{"compound": "Y6IrO12", "space_group": "R-3", "method": "DFT-r2SCAN", "band gap pressure coefficient [meV/GPa]": -2.4, "calculated volume deformation potential of the band gap aV [eV]": 0.37, "calculated direct-gap volume deformation potential aV [eV]": 0.45, "logarithmic volume derivative of the magnetic moment": 0.08, "bulk modulus B [GPa]": 155}
{"compound": "SrCaAuAs", "space_group": "F-43m", "method": "r²SCAN+rVV10", "band gap pressure coefficient [meV/GPa]": -20.9, "calculated volume deformation potential of the band gap aV [eV]": 1.11, "calculated direct-gap volume deformation potential aV [eV]": -1.26, "bulk modulus B [GPa]": 53.3}
{"compound": "C11H9NO2", "space_group": "P-1", "method": "r²SCAN+rVV10", "band gap pressure coefficient [meV/GPa]": -181, "calculated volume deformation potential of the band gap aV [eV]": 2.27, "calculated direct-gap volume deformation potential aV [eV]": 1.89, "bulk modulus B [GPa]": 12.6}
{"compound": "K3SnIrCl8", "space_group": "Pmn21", "method": "r²SCAN+rVV10", "band gap pressure coefficient [meV/GPa]": -5.7, "calculated volume deformation potential of the band gap aV [eV]": 0.11, "calculated direct-gap volume deformation potential aV [eV]": 0.11, "bulk modulus B [GPa]": 19.0}
{"compound": "RbSbS2", "space_group": "P-1", "method": "r²SCAN+rVV10", "band gap pressure coefficient [meV/GPa]": -51.8, "calculated volume deformation potential of the band gap aV [eV]": 1.09, "calculated direct-gap volume deformation potential aV [eV]": 0.15, "bulk modulus B [GPa]": 21.0}
{"compound": "Bi4FeS7", "space_group": "C2/m", "method": "DFT-r2SCAN", "band gap pressure coefficient [meV/GPa]": 7.6, "calculated volume deformation potential of the band gap aV [eV]": -0.29, "calculated direct-gap volume deformation potential aV [eV]": -0.92, "logarithmic volume derivative of the magnetic moment": 0.07, "bulk modulus B [GPa]": 37.4}
{"compound": "C16H16Cl2N4O6", "space_group": "P-1", "method": "r²SCAN+rVV10", "band gap pressure coefficient [meV/GPa]": -84.4, "calculated volume deformation potential of the band gap aV [eV]": 1.21, "calculated direct-gap volume deformation potential aV [eV]": 1.12, "bulk modulus B [GPa]": 14.3}
{"compound": "InAlWO6", "space_group": "P-31c", "method": "DFT-r2SCAN", "band gap pressure coefficient [meV/GPa]": 14.9, "calculated volume deformation potential of the band gap aV [eV]": -2.70, "calculated direct-gap volume deformation potential aV [eV]": -3.25, "bulk modulus B [GPa]": 182}
{"compound": "C14H18O3", "space_group": "P1", "method": "r²SCAN+rVV10", "band gap pressure coefficient [meV/GPa]": -95.3, "calculated volume deformation potential of the band gap aV [eV]": 0.98, "calculated direct-gap volume deformation potential aV [eV]": 1.05, "bulk modulus B [GPa]": 10.3}
{"compound": "SrAg2SnSe3S", "space_group": "P1", "method": "r²SCAN+rVV10", "band gap pressure coefficient [meV/GPa]": -52.9, "calculated volume deformation potential of the band gap aV [eV]": 2.00, "calculated direct-gap volume deformation potential aV [eV]": 1.71, "bulk modulus B [GPa]": 37.9}
{"compound": "chrysoberyl (BeAl2O4)", "method": "DFT-r2SCAN", "band gap pressure coefficient [meV/GPa]": 51.7, "calculated volume deformation potential of the band gap aV [eV]": -12.2, "calculated direct-gap volume deformation potential aV [eV]": -12.2, "bulk modulus B [GPa]": 236, "measured": "bulk modulus = 242 GPa (chrysoberyl, single crystal, isothermal, pressure derivative assumed 4, static compression)"}
{"compound": "CdCl2-type MgCl2", "method": "r²SCAN+rVV10", "band gap pressure coefficient [meV/GPa]": 11.5, "calculated volume deformation potential of the band gap aV [eV]": -0.23, "calculated direct-gap volume deformation potential aV [eV]": -0.23, "bulk modulus B [GPa]": 19.9}
{"compound": "Ca2WO5", "space_group": "P21/c", "method": "DFT-r2SCAN", "band gap pressure coefficient [meV/GPa]": -7.7, "calculated volume deformation potential of the band gap aV [eV]": 0.93, "calculated direct-gap volume deformation potential aV [eV]": 0.93, "bulk modulus B [GPa]": 122}
{"compound": "Li2EuGeSe4", "space_group": "I-42m", "method": "DFT-r2SCAN", "band gap pressure coefficient [meV/GPa]": -30.6, "calculated volume deformation potential of the band gap aV [eV]": 1.14, "calculated direct-gap volume deformation potential aV [eV]": 1.06, "logarithmic volume derivative of the magnetic moment": 0.02, "bulk modulus B [GPa]": 37.2}
{"compound": "La3(TeO6)(BO3)", "space_group": "P63", "method": "DFT-r2SCAN", "band gap pressure coefficient [meV/GPa]": 27.4, "calculated volume deformation potential of the band gap aV [eV]": -3.08, "calculated direct-gap volume deformation potential aV [eV]": -2.70, "bulk modulus B [GPa]": 113}
{"compound": "BaGeTeO6", "space_group": "P-6c2", "method": "DFT-r2SCAN", "band gap pressure coefficient [meV/GPa]": 49.5, "calculated volume deformation potential of the band gap aV [eV]": -4.92, "calculated direct-gap volume deformation potential aV [eV]": -6.00, "bulk modulus B [GPa]": 99.3}
{"compound": "Tm2Te5O13", "space_group": "P-1", "method": "r²SCAN+rVV10", "remark": "4f levels left out", "band gap pressure coefficient [meV/GPa]": -33.0, "calculated volume deformation potential of the band gap aV [eV]": 1.64, "bulk modulus B [GPa]": 49.8}
{"compound": "K2AgSbS4", "space_group": "Pnn2", "method": "r²SCAN+rVV10", "band gap pressure coefficient [meV/GPa]": 9.2, "calculated volume deformation potential of the band gap aV [eV]": -0.24, "calculated direct-gap volume deformation potential aV [eV]": -0.16, "bulk modulus B [GPa]": 25.6}
{"compound": "Ba4Hf3O10", "space_group": "I4/mmm", "method": "DFT-r2SCAN", "band gap pressure coefficient [meV/GPa]": 14.4, "calculated volume deformation potential of the band gap aV [eV]": -2.05, "calculated direct-gap volume deformation potential aV [eV]": -0.50, "bulk modulus B [GPa]": 143}
{"compound": "Ba2Mn(OH)6", "space_group": "P21/c", "method": "r²SCAN+U", "band gap pressure coefficient [meV/GPa]": 78.9, "calculated volume deformation potential of the band gap aV [eV]": -3.44, "calculated direct-gap volume deformation potential aV [eV]": -3.43, "logarithmic volume derivative of the magnetic moment": 0.01, "bulk modulus B [GPa]": 43.6}
{"compound": "cubic CaZrF6", "space_group": "Fm-3m", "method": "DFT-r2SCAN", "band gap pressure coefficient [meV/GPa]": 49.8, "calculated volume deformation potential of the band gap aV [eV]": -3.04, "calculated direct-gap volume deformation potential aV [eV]": -3.04, "bulk modulus B [GPa]": 61.1, "measured": "bulk modulus = 37 GPa (300 K)"}
{"compound": "CrVO4", "space_group": "P2/c", "method": "r²SCAN+U", "band gap pressure coefficient [meV/GPa]": -11.0, "calculated volume deformation potential of the band gap aV [eV]": 2.51, "calculated direct-gap volume deformation potential aV [eV]": 1.27, "logarithmic volume derivative of the magnetic moment": 0.35, "bulk modulus B [GPa]": 228, "measured": "CrVO4 (orthorhombic CrVO4-type (phase III), Cmcm): bulk modulus = 63 GPa (300 K, high-pressure powder XRD); CrVO4 (phase II): pressure slope of the gap = 1.9 meV/GPa (optical absorption)"}
{"compound": "Na2MgHf2S6", "space_group": "C2/m", "method": "DFT-r2SCAN", "band gap pressure coefficient [meV/GPa]": -50.8, "calculated volume deformation potential of the band gap aV [eV]": 2.12, "calculated direct-gap volume deformation potential aV [eV]": 1.51, "bulk modulus B [GPa]": 41.7}
{"compound": "CaSc2O4", "space_group": "Pnma", "method": "DFT-r2SCAN", "band gap pressure coefficient [meV/GPa]": -0.3, "calculated volume deformation potential of the band gap aV [eV]": 0.05, "calculated direct-gap volume deformation potential aV [eV]": 0.05, "bulk modulus B [GPa]": 156}
{"compound": "BaSrMnO4", "space_group": "I4mm", "method": "r²SCAN+U", "band gap pressure coefficient [meV/GPa]": 23.8, "calculated volume deformation potential of the band gap aV [eV]": -2.78, "calculated direct-gap volume deformation potential aV [eV]": -2.78, "logarithmic volume derivative of the magnetic moment": 0.38, "bulk modulus B [GPa]": 117}
{"compound": "C10H9ClN2O", "space_group": "P-1", "method": "r²SCAN+rVV10", "band gap pressure coefficient [meV/GPa]": -136, "calculated volume deformation potential of the band gap aV [eV]": 1.64, "calculated direct-gap volume deformation potential aV [eV]": 1.58, "bulk modulus B [GPa]": 12.1}
{"compound": "Ag3NbO4", "space_group": "C2/c", "method": "DFT-r2SCAN", "band gap pressure coefficient [meV/GPa]": -54.3, "calculated volume deformation potential of the band gap aV [eV]": 2.69, "calculated direct-gap volume deformation potential aV [eV]": 1.47, "bulk modulus B [GPa]": 49.5}
{"compound": "CaF2", "space_group": "P-62m", "method": "DFT-r2SCAN", "band gap pressure coefficient [meV/GPa]": 31.9, "calculated volume deformation potential of the band gap aV [eV]": -3.13, "calculated direct-gap volume deformation potential aV [eV]": -2.90, "bulk modulus B [GPa]": 98.1, "measured": "CaF2 (fluorite, Fm-3m): bulk modulus = 81 GPa (isothermal, diamond anvil cell XRD)"}
{"compound": "SrRu(BO3)2", "space_group": "R-3", "method": "DFT-r2SCAN", "band gap pressure coefficient [meV/GPa]": -4.3, "calculated volume deformation potential of the band gap aV [eV]": 0.49, "calculated direct-gap volume deformation potential aV [eV]": 0.41, "logarithmic volume derivative of the magnetic moment": 0.14, "bulk modulus B [GPa]": 114}
{"compound": "PrSF", "space_group": "P4/nmm", "method": "DFT-r2SCAN", "remark": "4f levels left out", "band gap pressure coefficient [meV/GPa]": -20.0, "calculated volume deformation potential of the band gap aV [eV]": 2.09, "calculated direct-gap volume deformation potential aV [eV]": 2.09, "bulk modulus B [GPa]": 105}
{"compound": "ScRhZn4", "space_group": "F-43m", "method": "DFT-r2SCAN", "band gap pressure coefficient [meV/GPa]": 12.5, "calculated volume deformation potential of the band gap aV [eV]": -1.66, "calculated direct-gap volume deformation potential aV [eV]": -0.80, "bulk modulus B [GPa]": 133}
{"compound": "SrMgB2O5", "space_group": "P21/c", "method": "DFT-r2SCAN", "band gap pressure coefficient [meV/GPa]": 84.8, "calculated volume deformation potential of the band gap aV [eV]": -6.66, "calculated direct-gap volume deformation potential aV [eV]": -6.62, "bulk modulus B [GPa]": 78.5}